First-principles data

Q: What does r2SCAN meta-GGA give for Ce5Ho3N8 (R-3m)?
A: The E_form is -1.8 eV/atom.

Task: estimate the r2SCAN+U result for Mn2Fe(PO4)3 (C2/c, monoclinic).
Answer: E_form -2.2 eV/atom

Task: estimate the r2SCAN meta-GGA result for the La-Ni-Cu compound LaNi4Cu (P-6m2, hexagonal).
Answer: E_form -0.2 eV/atom
In experiments on LaNi4Cu (P6/mmm), the formation enthalpy is -34.2 kcal/mol (298 K, aluminum solution calorimetry).

Q: What does r2SCAN meta-GGA give for Ti4CP2 (Pbam, orthorhombic)?
A: The E_form is -1.1 eV/atom.

Task: estimate the r2SCAN+rVV10 result for thallium copper cadmium chloride (Tl2CuCdCl6) (I4/m, tetragonal).
Answer: E_form -1.2 eV/atom

Q: What does r2SCAN+rVV10 give for C6H5N3O3 (P21/c)?
A: The E_form is -0.1 eV/atom.

Q: What does r2SCAN meta-GGA give for the La-Ru-In compound La2Ru2In (Immm, orthorhombic)?
A: The E_form is -0.3 eV/atom.

Task: estimate the r2SCAN meta-GGA result for Li5S2Cl (P21/c, monoclinic).
Answer: E_form -1.6 eV/atom

Task: estimate the r2SCAN meta-GGA result for nickel gallium antimonide (Ni14GaSb) (P4/mmm, tetragonal).
Answer: E_form -0.1 eV/atom

Task: estimate the r2SCAN meta-GGA result for the Sc-Cr-Fe compound ScCrFe (C2/m, monoclinic).
Answer: E_form 0.0 eV/atom

Q: What does r2SCAN meta-GGA give for Ag3PdCl6F2 (C2/m, monoclinic)?
A: The E_form is -0.8 eV/atom.

Q: What does r2SCAN+U give for Cu6MgOF11 (P1, triclinic)?
A: The E_form is -1.9 eV/atom.

Q: What does r2SCAN+rVV10 give for C2H12N6O6S2Zn (Fdd2, orthorhombic)?
A: The E_form is -0.7 eV/atom.

Q: What does r2SCAN+rVV10 give for rubidium neptunium plutonium sulfide (Rb3Np2PuS6) (C2/m, monoclinic)?
A: The E_form is -1.9 eV/atom.

Q: What does r2SCAN+rVV10 give for KRhUSe3 (Cmcm)?
A: The E_form is -1.2 eV/atom.

Q: What does r2SCAN meta-GGA give for the Au-Pd-Sn compound Au2PdSn (F-43m, cubic)?
A: The E_form is -0.1 eV/atom.

Task: estimate the r2SCAN meta-GGA result for the Cu-In compound CuIn2 (Fm-3m, cubic).
Answer: E_form -0.1 eV/atom

Task: estimate the r2SCAN+rVV10 result for Y2SbTe (P4/mmm, tetragonal).
Answer: E_form -1.5 eV/atom

Task: estimate the r2SCAN meta-GGA result for the Ra-Sn compound Ra2Sn (Fm-3m, cubic).
Answer: E_form -0.6 eV/atom

Q: What does r2SCAN meta-GGA give for tantalum vanadium phosphide (TaVP4) (Cm, monoclinic)?
A: The E_form is -0.7 eV/atom.

Task: estimate the r2SCAN meta-GGA result for barium cadmium vanadium oxide (BaCdV2O7) (Pnma, orthorhombic).
Answer: E_form -2.6 eV/atom

Q: What does r2SCAN meta-GGA give for Rb3Ca(AsO4)2 (C2/m, monoclinic)?
A: The E_form is -1.9 eV/atom.

Q: What does r2SCAN meta-GGA give for ordered CaMg2.5Zn2.5 (Pmmm, orthorhombic)?
A: The E_form is -0.1 eV/atom.

Q: What does r2SCAN meta-GGA give for NaHoSiO4 (Pnma, orthorhombic)?
A: The E_form is -3.2 eV/atom.

Q: What does r2SCAN+rVV10 give for KZnSbS3 (P21/m)?
A: The E_form is -0.8 eV/atom.

Task: estimate the r2SCAN meta-GGA result for NiPt (C2/m).
Answer: E_form -0.1 eV/atom
Experiment gives NiPt (P4/mmm) a formation enthalpy of -19 kJ/mol (298 K, calorimetry).

Task: estimate the r2SCAN+rVV10 result for rubidium lithium magnesium chloride (RbLiMg2Cl6) (C2/c, monoclinic).
Answer: E_form -2.1 eV/atom

Q: What does r2SCAN meta-GGA give for the Sc-Zr-Al compound ScZr2Al (P4/mmm, tetragonal)?
A: The E_form is -0.3 eV/atom.

Task: estimate the r2SCAN meta-GGA result for Y2Pd2In (Cmmm).
Answer: E_form -0.9 eV/atom

Q: What does r2SCAN meta-GGA give for CaMgOS (Pca21, orthorhombic)?
A: The E_form is -2.6 eV/atom.

Task: estimate the r2SCAN meta-GGA result for magnesium tantalum nickel antimonide (Mg2TaNi3Sb3) (Cc, monoclinic).
Answer: E_form -0.5 eV/atom

Task: estimate the r2SCAN meta-GGA result for scandium gold silicide (Sc2AuSi3) (Fmmm, orthorhombic).
Answer: E_form -0.7 eV/atom